DFT results

Calculations on ZrPtSn (F-43m) with PBEsol yield a mean atomic volume of 21 Å³/atom.
Calculations on TaHf<sub>3</sub>Si<sub>8</sub> (No. 21) with PBE yield a mean atomic volume of 16 Å³/atom.
With LDA, we obtain for TaSn4S9Se (P3m1) a mean atomic volume of 21 Å³/atom.
With PET-OMat-S (machine-learned potential), we obtain for MoSiC<sub>2</sub> (No. 156) (-0.75% (0001) biaxial strain) a mean atomic volume of 11 Å³/atom.
Calculations on InB<sub>5</sub>N<sub>6</sub> (No. 187) with PBE+D3(BJ) yield a mean atomic volume of 11 Å³/atom.
With PBEsol, we obtain for corundum V<sub>2</sub>O<sub>3</sub> (No. 167) a mean atomic volume of 9 Å³/atom. Measurements on V2O3 (R-3c) find a volume of 9.91 Å³/atom (diffraction).
With PBEsol, we obtain for ordered K<sub>0.5</sub>Li<sub>0.5</sub>Se (No. 194) a mean atomic volume of 27 Å³/atom.
Calculations on PtTiSi (No. 62) (+1.6% (001) biaxial strain) with PET-OMAD-S (machine-learned potential) yield a mean atomic volume of 15 Å³/atom.
Calculations on ordered HfBr<sub>1.5</sub>Cl<sub>1.5</sub> (No. 8) (-1% (001) biaxial strain) with PBE+D3(BJ) yield a mean atomic volume of 26 Å³/atom.
With WC, we obtain for Ga<sub>3</sub>PAs<sub>2</sub> (No. 156) a mean atomic volume of 22 Å³/atom.
Calculations on ordered Ga<sub>0.5</sub>Al<sub>0.5</sub>As (No. 156) with PBE yield a mean atomic volume of 24 Å³/atom.
With SevenNet-0 (machine-learned potential), we obtain for BiGaCr<sub>6</sub> (No. 187) a mean atomic volume of 14 Å³/atom.
With PET-OMat-S (machine-learned potential), we obtain for ordered Hg<sub>0.5</sub>Zn<sub>0.5</sub>S<sub>0.75</sub>Se<sub>0.25</sub> (No. 156) a mean atomic volume of 24 Å³/atom.
Calculations on GdNaSSe (No. 160) (+3% (0001) biaxial strain) with MACE-MPA-0 (machine-learned potential) yield a mean atomic volume of 26 Å³/atom.
With MACE-MPA-0 (machine-learned potential), we obtain for Y<sub>2</sub>SiO<sub>5</sub> (No. 63) a mean atomic volume of 14 Å³/atom. Experimentally, Y2SiO5 (C2/c) has a volume of 13.32 Å³/atom (diffraction).
With PET-OMat-S (machine-learned potential), we obtain for SnSe<sub>2</sub>O<sub>6</sub> (No. 14) a mean atomic volume of 18 Å³/atom.
With MACE-MPA-0 (machine-learned potential), we obtain for AlIn<sub>2</sub>NSb<sub>2</sub> (No. 119) (-3% (001) biaxial strain) a mean atomic volume of 26 Å³/atom.
With MACE-MPA-0 (machine-learned potential), we obtain for Sn<sub>2</sub>AlCuO<sub>6</sub> (No. 146) a mean atomic volume of 11 Å³/atom.
With PBE, we obtain for Ru<sub>2</sub>NbTi (No. 51) (-2% (001) biaxial strain) a mean atomic volume of 15 Å³/atom.
With PBEsol, we obtain for AlNO<sub>4</sub> (No. 152) a mean atomic volume of 10 Å³/atom.
Calculations on In2Al4N3Sb3 (P3m1) (at 6 GPa) with r²SCAN+rVV10 yield a mean atomic volume of 17 Å³/atom.
With PET-OMat-S (machine-learned potential), we obtain for marcasite FeTe2 (Pnnm) (-2% uniaxial strain along [010]) a mean atomic volume of 21 Å³/atom. Experimentally, unstrained FeTe2 (Pnnm) has a volume of 21.44 Å³/atom (diffraction).
Calculations on ordered CdS<sub>0.25</sub>Se<sub>0.25</sub>Te<sub>0.5</sub> (No. 156) with PBE yield a mean atomic volume of 32 Å³/atom.
With PW91, we obtain for Al<sub>2</sub>Y (No. 227) (-0.5% (001) biaxial strain) a mean atomic volume of 20 Å³/atom.